{"compound": "SrAg2SiS3Se", "space_group": "P1", "method": "r2SCAN", "electron band mass [mₑ]": 0.27}
{"compound": "ZnAl2SnN4", "space_group": "Pm", "system": "+2% biaxial strain in the (001) plane", "method": "HSE06@PBE", "calculated band gap [eV]": 2.07}
{"compound": "Ba2MnNiAs2N", "space_group": "P1", "system": "spins 120° spiral", "method": "PBEsol", "a-axis lattice constant [Å]": 4.047, "b lattice parameter [Å]": 6.037, "unit-cell parameter c [Å]": 6.686, "calculated density [g cm⁻³]": 6.455, "average nearest-neighbour interatomic distance [Å]": 2.239}
{"compound": "Mg2LaZnAs3", "space_group": "#194", "method": "PET-OMAD-S+D3(BJ) (machine-learned potential)", "mean atomic volume [A^3/atom]": 23.4}
{"compound": "La4Ge2SSe", "space_group": "#65", "method": "HSE06", "calculated band gap [eV]": 0.00}
{"compound": "Ga2TeSe", "space_group": "#46", "system": "ε_biax = +3% in the (001) plane, all other strains zero", "method": "evGW0@r2SCAN", "calculated band gap [eV]": 0.88, "measured": "GaTe0.5Se0.5 (alloy, monoclinic, C2/m): band gap = 1.8 eV (nanostructure, photoluminescence)"}
{"compound": "Ta5Al", "space_group": "#65", "method": "r2SCAN-L", "remark": "doubtful: it includes the strain energy of another functional's geometry", "formation energy from the elements [eV per atom]": -0.07}
{"compound": "Ba2PrRuO6", "space_group": "#123", "system": "uniaxial [100] strain of +1.5%", "method": "MACE-MPA-0 (machine-learned potential)", "strain-induced change in total energy [meV atom⁻¹]": 1.634, "uniaxial stress (+ tensile, − compressive) [GPa]": 2.145}
{"compound": "AlSeCl", "space_group": "#59", "method": "r2SCAN+D3(BJ)", "median energy of optical transitions [eV]": 7.399}
{"compound": "Mn2Fe3In3", "space_group": "#47", "method": "PBEsol", "remark": "doubtful: it relaxed to a cell whose proportions differ from the given one's by over 8%", "mean atomic volume [A^3/atom]": 14.6}
{"compound": "Mo4Ru2NiAl9", "space_group": "#99", "system": "lattice fixed to that of Ti4Ru2NiAl9", "method": "PBEsol", "D(E) averaged from about 0.4 eV below to about 0.4 eV above E_F [states/eV per atom]": 0.909}
{"compound": "BaDyO6I", "space_group": "#149", "method": "HSE06", "calculated band gap [eV]": 1.72}
{"compound": "Y2Mn3CrSi4", "space_group": "#115", "method": "PBEsol", "D(E) averaged from about 0.2 eV below to about 0.2 eV above E_F [states/eV per atom]": 0.782, "electron spin polarization in an energy window around E_F [%]": 21.33, "largest local magnetic moment (spin contribution) [Bohr magnetons]": 1.836}
{"compound": "EuZnSbF", "space_group": "#129", "system": "[001], [100] shear strain component = +1.5%", "method": "PBEsol", "average nearest-neighbour interatomic distance [Å]": 2.600, "shortest Sb–neighbor distance in the first coordination shell [Å]": 2.701, "d_max from Sb to its first coordination shell [Å]": 2.720}
{"compound": "FeGe2", "space_group": "#123", "system": "alternating spin-up and spin-down (110) planes", "method": "MS0", "D(E) averaged from about 0.4 eV below to about 0.4 eV above E_F [states/eV per atom]": 0.281, "largest local magnetic moment (spin contribution) [Bohr magnetons]": 1.240, "energy relative to the ferromagnetically initialized state [meV per Fe atom]": 5.49, "measured": "FeGe2 (tetragonal Al2Cu type, I4/mcm): ordered moment = 1.2 μB (for Fe)"}
{"compound": "GaAl5P4Sb2", "space_group": "#8", "system": "lattice fixed to that of GaAl5P4As2", "method": "r2SCAN", "hole effective mass m_h* harmonically averaged over directions [mₑ]": 0.339}